Simulation summary

[DFT-PBEsol] BaSb2 (space group Pa-3): heat of formation = -0.26 eV per atom
[PBE+D3(BJ)] TiCl3 (space group P-31m): Fermi-level density of states = 0.731 states/eV per atom, spin polarization near EF = 100 %, maximum local spin moment = 0.834 μ_B
[DFT-PBE] Pr3CoNi (space group Pnnm): unit-cell parameter a = 10.02 Å, b lattice parameter = 12.81 Å, lattice parameter c = 3.922 Å
[PBE+D4] Cd2ZnCl6 (space group P-3m1), [11-20] axis strained by +4.5%, remaining dimensions unchanged (remark: doubtful): hole effective mass (harmonic mean over directions) = 1.855 m0
[DFT-PBEsol] WZ AlAs, -1.2% axial strain in the [11-20] direction: cell volume per atom = 22.8 Å³ per atom; vs experiment: unstrained AlAs (F-43m): volume 22.67 Å³/atom (diffraction)
[DFT-PBE] PbTiO3 (space group Amm2): ρ = 7.719 g/cm³, average nearest-neighbor distance = 1.986 Å, unit-cell parameter a = 3.913 Å, b lattice parameter = 5.694 Å, lattice parameter c = 5.852 Å, ⟨dNN⟩ (Ti site, 6-fold coordination) = 2.030 Å; vs experiment: PbTiO3 (macedonite, tetragonal, P4mm): density 7.82 g/cm³ (natural mineral)
[DFT-r2SCAN] AlTlS2 (space group P63/mmc): ρ = 5.920 g/cm³, average nearest-neighbor distance = 2.630 Å, unit-cell parameter a = 3.576 Å, lattice parameter c = 14.97 Å, ⟨dNN⟩ (Al site, 6-fold coordination) = 2.440 Å
[rSCAN] InSn (space group P3m1): density of states within about 0.2 eV of the Fermi energy = 0.472 states/eV per atom, avg. Fermi velocity vF = 10.12 10⁵ m/s
[DFT-PBE] W3MoO12 (space group Pmm2), -1.2% axial strain in the [010] direction: cell volume per atom = 14.3 Å³ per atom
[DFT-PBE] cubic Mg2Sn: density of states within about 0.2 eV of the Fermi energy = 0.090 states/eV per atom
[DFT-r2SCAN] AlZrCN (space group P4/mmm), biaxially strained by +1.5% in the (001) plane: cell volume per atom = 11.4 Å³ per atom
[DFT-r2SCAN] Hf4CN3 (space group C2/m), ordering with C2/m symmetry, 42% of pairs unlike: ρ = 13.60 g/cm³, average nearest-neighbor distance = 2.250 Å, unit-cell parameter a = 10.17 Å, b lattice parameter = 4.534 Å, lattice parameter c = 9.095 Å, β angle of the conventional unit cell = 116.6 degrees
[DFT-PBEsol] TiSSe, 2D sheet (remark: doubtful): E_vac − EF = 5.50 eV
[PBE+D3(BJ)] SnMoS4 (space group P-6m2) (remark: doubtful: the cell is unstable against strain in DFT): single-crystal elastic constant C11 = 184.4 GPa, single-crystal elastic constant C12 = 57.77 GPa, single-crystal elastic constant C13 = 9.13 GPa, single-crystal elastic constant C33 = 49.85 GPa, single-crystal elastic constant C44 = -13.08 GPa
[PET-MAD-S 1.6 (machine-learned potential)] HgZnTe2 (space group R3m), in the unit cell of CdZnTe2: single-crystal elastic constant C44 = 16.11 GPa, polycrystalline Poisson's ratio ν (Hill average) = 0.322, longitudinal wave velocity of the polycrystalline aggregate = 3.134 km s⁻¹, S-wave velocity of the polycrystalline material = 1.606 km s⁻¹, θD^el = 169.1 K
[non-SCC DFTB (tight binding)] α-cristobalite SiO2 (space group P41212): single-crystal elastic constant C44 = 70.90 GPa; vs experiment: C44 67.2 GPa (single crystal, Brillouin scattering)